When the (10-10) facet of AgCl (silver monochloride) in P63mc (14.5 Å film) is calculated with RPBE+D3 (remark: doubtful: it includes the strain energy of another functional's geometry), the surface energy is 0.29 J/m2.
We ran PET-OMat-S (machine-learned potential) on a neutral Br-on-Na antisite (Br_{Na}) in NaBiF2Br2 in P4mm (under +2% of biaxial strain in the (001) plane, 24-atom cell, from the pure elements) and found that its formation energy is 5.27 eV.
We ran PBE on HfTiO4 in I41md and found that its calculated band gap is 2.35 eV. Experiment gives HfTiO4 (orthorhombic, Pbcn) an optical gap of 3.42 eV (film, annealed, indirect allowed transition, XPS Hf:Ti 0.38:0.62, optical absorption).
We ran PBEsol on a C atom occupying a N lattice site (C_{N}) in InYAl2N4 in P-42m (6.25% C) and found that its net spin moment of the cell is 1 μB and its largest spin moment on one atom is 0.444 μB.
When the (110) surface of V in Im-3m (12.6 Å film) is calculated with PBE (remark: doubtful: it includes the strain energy of another functional's geometry), the surface energy is 2.44 J/m2. As measured, V (bcc, Im-3m) has a mean surface energy of 2.5 J/m².
We ran r2SCAN on a neutral Mg-on-Si antisite (Mg_{Si}) (site 2 of 2) in ordered MgSn0.25Ge0.25Si0.5N2 in P1 (32-atom cell) and found that its net spin moment of the cell is 2 μB and its largest spin moment on one atom is 0.310 μB.
When CuPt-type In0.5Ga0.5As is calculated with PET-OMat-S (machine-learned potential), the volume is 26.8 Å³/atom.
When an ordered Sn0.25Si0.25Ge0.5(11-20) slab in R3m (8.2 Å film, hydrogen-capped) is calculated with PBEsol, the surface energy relative to the bulk and H2 molecules is 0.257 J/m².
When an ordered PbS0.8Te0.2(0 1 0) slab in C2/m (8.6 Å film) is calculated with PBE, the surface energy is 0.21 J/m2.
When a diamond-cubic germanium(0 0 1) slab in Fd-3m (8.5 Å film, hydrogen-capped) is calculated with LAK (remark: doubtful: it includes the strain energy of another functional's geometry), the surface energy relative to the bulk and H2 molecules is 0.580 J/m².
When an ordered Mg0.25Zn0.75O(0 1 0) slab in Amm2 (11.9 Å film) is calculated with HSE06@PBE (remark: doubtful: the k-points may have missed a band edge, or a crossing of bands), the calculated band gap is 0.23 eV. As measured, Mg0.25Zn0.75O (alloy, P63mc) has a band gap of 3.83 eV (film, optical absorption).
When the (110) surface of Ba2YNbO6 in Fm-3m (11.9 Å film) is calculated with PW91, the electron affinity is 2.08 eV.